We ran r2SCAN meta-GGA on magnesium scandium sulfide (P2/m, #10) and found that its average volume per atom is 20 Å³ per atom. Experiment gives MgSc2S4 (Fd-3m) a volume of 21.43 Å³/atom (diffraction).

We ran r2SCAN+rVV10 on Mg3BiAs2P (P-3m1) and found that its average volume per atom is 23 Å³ per atom.

We ran r2SCAN+rVV10 on IrP2O5 (Cm) and found that its average volume per atom is 13 Å³ per atom.

We ran r2SCAN meta-GGA on Ba3RhAs3 (Cmcm) and found that its average volume per atom is 30 Å³ per atom.

When MnZrO4 (I41md) is calculated with r2SCAN meta-GGA, the average volume per atom is 11 Å³ per atom.

When Zr5Pb3Si (P63/mcm, #193) is calculated with r2SCAN meta-GGA, the average volume per atom is 22 Å³ per atom.

When BiSb2Se5 (Pnnm, #58) is calculated with r2SCAN+rVV10, the average volume per atom is 28 Å³ per atom.

We ran r2SCAN meta-GGA on Cr2Ga3Si (P4mm, #99) and found that its average volume per atom is 15 Å³ per atom.

When HfGe4 (Pmma, #51) (non-spin-polarized) is calculated with r2SCAN+rVV10, the average volume per atom is 20 Å³ per atom.

We ran r2SCAN+rVV10 on Bi2CrSbS6 (P21/c) and found that its average volume per atom is 23 Å³ per atom.

When HgGeMoBr6 (C2/m, #12) is calculated with r2SCAN+rVV10, the average volume per atom is 29 Å³ per atom.

We ran r2SCAN meta-GGA on Li2NbV4Mo7N16 (Amm2) and found that its average volume per atom is 10 Å³ per atom.